Simulation summary

MACE-MPA-0 (machine-learned potential) run on sodium lanthanum lead oxide (NaLaPb2O6) (space group P4/mmm, no. 123) finished: K_0 = 120 GPa
PET-OMAD-S+D3(BJ) (machine-learned potential) run on Zn4S3Se (space group P3m1) finished: K_0 = 78 GPa
MACE-MPA-0 (machine-learned potential) run on ordered Ta0.5Nb0.5Co2 (space group F-43m, no. 216) finished: K_0 = 240 GPa
PET-OMat-S (machine-learned potential) run on PbTiCSn (space group P3m1) finished: K_0 = 65 GPa
SevenNet-0 (machine-learned potential) run on LiBiO3 (space group R-3) finished: K_0 = 61 GPa
GGA-PBE run on PbZnSSe (space group R3m, no. 160) finished: K_0 = 40 GPa
PET-OMat-S (machine-learned potential) run on niobium cobalt silicide (NbCoSi2) (space group P4/mmm, no. 123) finished: K_0 = 175 GPa
DFT-LDA run on cubic scandium nitride finished: K_0 = 230 GPa; vs lab value: bulk modulus = 221 GPa (powder, synchrotron XRD in a diamond anvil cell to 53.9 GPa)
MACE-MPA-0 (machine-learned potential) run on TiSi2GeO8 (space group P-1, no. 2) finished: K_0 = 241 GPa
GGA-PBEsol run on ordered Sn0.125Si0.875 (space group P-4m2, no. 115), at the lattice parameters of GeSi7 finished: K_0 = 107 GPa
PET-OMat-S (machine-learned potential) run on Ni-In-Sn compound NiInSn (space group F-43m, no. 216) finished: K_0 = 78 GPa
MACE-MPA-0 (machine-learned potential) run on Pt-Pd-Fe compound PtPdFe2 (space group C2/m, no. 12) finished: K_0 = 184 GPa